Calculated properties

r2SCAN meta-GGA gives rhombohedral Co3Mo4Ti (space group #166) a theoretical density of 9.00 g/cc, an energy relative to competing phases of 130 meV/atom, a cohesion energy of 5.15 eV atom⁻¹ and a D(EF) of 0.62 per eV per atom.

r²SCAN+U gives monoclinic MoMnLiO4F (space group #9) a modulus of rigidity (G) of 25 GPa and an E-modulus of 67 GPa.

UppASD on a fit to orders in HSE06 predicts that CaRu2O6 (space group P-31m) has a Néel point adopted for the spin-dynamics calculation of 304 K and a magnon linewidth at the top of the spin-wave spectrum (300 K) of 4.3 THz.

r²SCAN+DMFT at 600 K with a fixed double counting, paramagnetic predicts that hexagonal Ni4Co3B3 (space group #186) (double counting: fixed, bands: r2scan, kelvin: 600) has a theoretical paramagnetic-phase band gap from dynamical mean-field theory of 0.0 eV, a largest long-lived local moment of the paramagnet along a single axis from dynamical mean-field theory of 0.44 μB and a largest equal-time local moment along one axis in DMFT of 1.47 μB.

r²SCAN+U gives a (01-12)-oriented alpha-ferric oxide surface a surface energy γ of 1.32 J m-2. Experimentally, Fe2O3 (haematite, R-3c) has a mean surface energy of 1.357 J/m² (surface free energy in vacuo).

r2SCAN meta-GGA gives monoclinic InBe2Si2N5 (space group #4) a theoretical density of 4.44 g/cc, an energy relative to competing phases of 82 meV/atom and a cohesion energy of 5.38 eV atom⁻¹.

r2SCAN meta-GGA predicts that orthorhombic Cr2Ge (space group #63) has a theoretical density of 6.40 g/cc, a cohesion energy of 3.59 eV atom⁻¹ and a D(EF) of 0.356 per eV per atom.

r2SCAN meta-GGA gives monoclinic ZrRhAlO5 (space group #14) a cell volume per atom of 10.3 A^3/atom.

r²SCAN+rVV10 predicts that monoclinic MoIn2O6 (space group #15) has a theoretical density of 6.34 g/cc, an energy relative to competing phases of 3 meV/atom and a cohesion energy of 5.14 eV atom⁻¹.

r²SCAN+rVV10 gives monoclinic Ga3Te2 (space group #12) an enthalpy of formation of -0.16 eV atom⁻¹.

r2SCAN meta-GGA predicts that Bi4O5S (space group Ccc2) has a net magnetic moment μ of 0.00 μB per atom.

r²SCAN+U+rVV10 gives monoclinic CuSiF6·4H2O (space group #14) a cell volume per atom of 8.4 A^3/atom. As measured, it has a volume of 8.87 Å³/atom (296 K, diffraction).

r2SCAN meta-GGA gives Ta2MoC2 (space group Fddd) a net magnetic moment μ of 0.00 μB per atom.

r²SCAN+rVV10 predicts that Cu2SnTaTe5 (space group P2/c) has a theoretical density of 6.85 g/cc, an energy relative to competing phases of 47 meV/atom, a cohesion energy of 3.87 eV atom⁻¹ and a D(EF) of 0.18 per eV per atom.

r2SCAN meta-GGA predicts that Au3VO4 (space group P-3m1) has an electronic dielectric permittivity εel (r2SCAN meta-GGA) of 5.68.

r²SCAN+rVV10 gives Ni2MoSe5 (space group P3m1) a net magnetic moment μ of 0.01 μB per atom.

r2SCAN meta-GGA predicts that Sr2P (space group R-3m) has a theoretical density of 2.75 g/cc, a cohesion energy of 3.35 eV atom⁻¹ and a D(EF) of 0.32 per eV per atom.

r²SCAN+rVV10 gives triclinic CrAlCoBSe6 (space group #1) a cell volume per atom of 20.4 A^3/atom.

r2SCAN meta-GGA gives trigonal Mo3C2 (space group #164) a theoretical density of 8.94 g/cc, a cohesion energy of 6.42 eV atom⁻¹ and a D(EF) of 0.488 per eV per atom.

r²SCAN+U+rVV10 predicts that tetragonal MnBiF6 (space group #84) has a net magnetic moment μ of 0.00 μB per atom.

r²SCAN+U gives CoSi(BO3)2 (space group R-3) an enthalpy of formation of -2.48 eV atom⁻¹.

r2SCAN meta-GGA predicts that tetragonal AlMn2SrAsO3 (space group #107) has a net magnetic moment μ of 0.00 μB per atom.

r2SCAN meta-GGA predicts that Fe4Ni2Pt (space group I4/mmm) has a theoretical density of 10.41 g/cc, an energy relative to competing phases of 57 meV/atom, a cohesion energy of 4.93 eV atom⁻¹ and a D(EF) of 0.75 per eV per atom.

r²SCAN+rVV10 predicts that hexagonal AlGeSe (space group #186) has a theoretical density of 4.09 g/cc, an energy relative to competing phases of 12 meV/atom and a cohesion energy of 4.08 eV atom⁻¹.